DFT results

Formula	Space group	System	Theory	Remark	Result	measured
Ga4Al3P3Sb4	R3m	Si substituting for P (site 3 of 3), 16.7% Si	r²SCAN+D3(BJ)	doubtful	total magnetic moment per cell 0.144 Bohr magnetons; maximum local spin moment 0.034 Bohr magnetons	-
LaCu10In	Pmmm	neutral point defect Va_Cu (site 4 of 5), pure-element reservoirs, 24-atom supercell	SevenNet-0 (machine-learned potential)	-	formation energy 0.5 eV	-
SrCaRu2O6	Amm2	point defect P_O (site 2 of 4), 1/18 substitution	PBEsol	-	substitution energy E_sub 5.0 eV	-
delafossite LaCuO2	R-3m	Mo substituting for Cu, 1 in 8	HSE06	doubtful: differences from other cells or methods may come from unequal k-meshes, smearings or other settings	maximum local spin moment 2.492 Bohr magnetons	-
TaNb2Ge2	P4/mbm	-	PBEsol+DMFT	-	largest long-lived d-shell local moment in the paramagnetic state 0.092 Bohr magnetons; maximum instantaneous local moment of a d shell 1.717 Bohr magnetons; mass enhancement m*/m 1.055	-
Ti3AuN	Cmcm	-	r2SCAN	-	length of lattice vector a 3.084 Å; b 10.94 Å; unit-cell edge length c 8.362 Å	-
In2Al2NAs3	Amm2	neutral point defect Va_Al, 32-atom simulation cell	HSE06	-	DOS within ~0.4 eV of EF 0.219 states/eV per atom	-
Ti2CoAl	Cm	vanadium at the titanium position (3-fold site), 1/18 substitution	PBEsol	-	length of lattice vector a 4.922 Å; b 2.837 Å; unit-cell edge length c 8.454 Å; ⟨dNN⟩ (dopant site, 3-fold coordination) 2.448 Å; ΔV_atom/V_atom -0.621 %	-
Nb2Mo3S7Se3	Cm	-	r²SCAN+D3(BJ)	-	DOS within ~0.4 eV of EF 0.238 states/eV per atom	-
Zr3TiNb3N8	R-3m	neutral point defect Va_Zr, 30-atom simulation cell	PBEsol	-	DOS within ~0.4 eV of EF 0.306 states/eV per atom	-
NaCuZr2F11	P-1	neutral point defect Va_F (site 3 of 6), 30-atom simulation cell	r2SCAN	-	average outward breathing displacement of the defect's nearest neighbours -0.031 Å; maximum change in position of a host atom 2.340 Å	-
Ir3B2	Fdd2	(010) surface, t_film = 12.0 Å	r²SCAN+SOC	-	DOS within ~0.2 eV of EF 0.590 states/eV per atom	-
K2LiScCl6	I4/m	(100) surface, t_film = 10.3 Å	HSE06	-	E_vac − E_VBM 7.9 eV	-
FePtNi2	I-4m2	(100) surface, t_film = 3.6 Å	r²SCAN+rVV10	-	DOS within ~0.2 eV of EF 0.925 states/eV per atom; DOS spin polarization near EF -63.68 %; maximum local spin moment 3.390 Bohr magnetons	-
Sr2InTaO6	C2/m	-	TPSS	-	calculated largest eigenvalue gap in the neighborhood of the Fermi level 4.238 eV; calculated electronic gap between occupied and empty levels 4.238 eV	Sr2InTaO6 (P21/c): band gap 3.84 eV (powder, diffuse reflectance)
Ta3W2Mo	P3m1	(11-20) surface, 4.6 Å film	r2SCAN	-	avg. NN distance rNN 2.619 Å; height difference between the highest and lowest nuclei in the film 2.340 Å; shortest interatomic distance 2.548 Å	-
SrAg4Ge2	Cmmm	-	r2SCAN	-	DOS within ~0.2 eV of EF 0.324 states/eV per atom	-
YSc3Cu4	P4/mmm	point defect Nb_Sc (site 3 of 3), 1/12 substitution	r2SCAN	-	substitution energy E_sub 1.2 eV	-
Au6Ag2Zn3	C2/m	(100) surface, 9.2 Å film	r²SCAN+D4+SOC	doubtful	DOS within ~0.2 eV of EF 0.323 states/eV per atom	-
Mg7Y3Ru	P63/mmc	Ir substituting for Ru, 1 in 4	vdW-DF2	-	substitution energy E_sub -1.1 eV	-
MgHf2In3	Cmmm	(100) surface, 8.3 Å film	r2SCAN	-	specific surface energy 1.5 J m-2	-
Ca2RuZn6	P-3m1	-	PET-OMAD-S (machine-learned potential)	-	C44 32.44 GPa; VRH Poisson's ratio 0.349; polycrystalline longitudinal sound velocity 4.108 km/s; transverse elastic wave velocity in the polycrystal 1.978 km/s; Debye temperature derived from elastic moduli 255.1 K	-
In7GaAs8	I-4m2	point defect Al_In (site 3 of 3), 1/14 substitution	PBEsol	-	substitution energy E_sub -0.5 eV	-
Al2O3	Pbcn	Mo substituting for Al, 12.5% Mo	PBEsol+DMFT	-	largest long-lived d-shell local moment in the paramagnetic state 2.785 Bohr magnetons; maximum instantaneous local moment of a d shell 2.947 Bohr magnetons	-